| compound | space group | case | theory | remark | result | measured |
|---|---|---|---|---|---|---|
| monoclinic Al8As3PSb4 | C2 | - | DFT (r2SCAN) | doubtful | electron effective mass 0.33 m_e | - |
| rhombohedral AlLaO3 | - | - | MS0 | - | theoretical widest gap near the Fermi level 4.372 eV; theoretical gap between filled and empty levels 4.372 eV | band gap = 5.5 eV (rhombohedral perovskite, single crystal, 300 K, VUV optical absorption) |
| monoclinic Sn2PbMgTe4 | P2/m | Sb on the Pb site, 1 of 4 replaced | DFT (PBEsol) | doubtful: it includes the strain energy of another functional's geometry | substitution energy 0.92 eV | - |
| tetragonal CdZnSi2As4 | I-4 | - | DFT-LDA | - | volume 21.9 Å³/atom | - |